DFT results

the (001) Ag8In surface [I4/mmm, No. 139] (8.3 Å film) was studied in r2SCAN, where its work function Φ equals 4.26 eV.
Nitrogen at the oxygen position (NO) in CmO2 [Fm-3m, No. 225] (1 in 16) was studied in r2SCAN, where its net magnetic moment of the simulation cell (spin only) equals 47 μB and its largest on-site spin moment equals 5.973 μB.
the (110) Al4Fe5Ga surface [P4/mmm, No. 123] (4.0 Å film) was studied in HSE06, where its calculated VBM–CBM gap equals 0.00 eV.
Sb substituting for S in galena (PbS) [Fm-3m] (6.25% Sb) was studied in r2SCAN+rVV10 (remark: doubtful), where its net magnetic moment of the simulation cell (spin only) equals 0.111 μB and its largest on-site spin moment equals 0.036 μB.
The (10-10) surface of Nb2V3Al [P63/mmc] (12.7 Å film) was studied in HSE06, where its work function Φ equals 3.93 eV.
Within HISS, a two-dimensional crystal of SSn [Cmc21, No. 36] (2 layers) is found to have a calculated lowest direct bandgap of 2.328 eV. Experiment gives bulk SSn (alpha-SSn, orthorhombic Pnma) a smallest direct gap of 1.3 eV (single crystal, 300 K, spectroscopic ellipsometry).
The (010) surface of SrHOI [Pnma] (4.2 Å film) was studied in PBEsol, where its calculated VBM–CBM gap equals 4.14 eV.
Within r2SCAN, AsAtSr2 [R-3m, No. 166] is found to have a cell length a of 4.645 angstrom, a c-axis lattice parameter of 24.08 angstrom, a mass density of 5.094 g cm⁻³, a ⟨d_NN⟩ of 3.233 angstrom and a mean separation ⟨d⟩ between arsenic and its 6 closest neighbors of 3.097 angstrom.
the (11-20) AlAs2B3P2 surface [P3m1, No. 156] (5.1 Å film) was studied in HSE06, where its calculated lowest direct bandgap equals 0.624 eV.
A neutral hydrogen interstitial (H_{i}) in Al2Y3 [P4/mbm, No. 127] (30-atom cell, Al-rich) was studied in r2SCAN+SOC, where its energy of formation equals -1.00 eV.
the (101) MnSb2Zr5 surface [I4/mcm, No. 140] (12.2 Å film) was studied in MS-PBEl (remark: doubtful), where its work function Φ equals 3.36 eV.
BaCaAl4O8 [Pm] was studied in HSE06, where its mass density equals 4.354 g cm⁻³, its ⟨d_NN⟩ equals 1.965 angstrom, its cell length a equals 5.632 angstrom, its cell parameter along the b axis equals 3.829 angstrom, its c-axis lattice parameter equals 7.452 angstrom and its β (conventional cell) equals 101.2 deg.
A two-dimensional crystal of Hf2S8TiZr [Pm, No. 6] (1 layer) was studied in HSE06+D3, where its E_vac − E_CBM equals 5.29 eV.
A neutral germanium-on-nitrogen antisite (GeN) (site 2 of 2) in C3Ge2N3Zr8 [P-3m1, No. 164] (48-atom cell) was studied in r2SCAN+SOC, where its density of states within about 0.4 eV of the Fermi energy equals 0.292 states/eV per atom.
B substituting for Si (site 1 of 2) in keatite (SiO2) [P43212] (1 in 12) was studied in r2SCAN, where its net magnetic moment of the simulation cell (spin only) equals 1 μB and its largest on-site spin moment equals 0.360 μB.
Within HSE06, the (0001) Co surface [P6/mmm, No. 191] (10.4 Å film) (remark: doubtful: the cells may be in different spin or electronic states, so their differences needn't come from the stated change) is found to have a density of states within about 0.2 eV of the Fermi energy of 0.308 states/eV per atom, a spin polarization around the Fermi energy of -30.02 % and a largest on-site spin moment of 2.210 μB.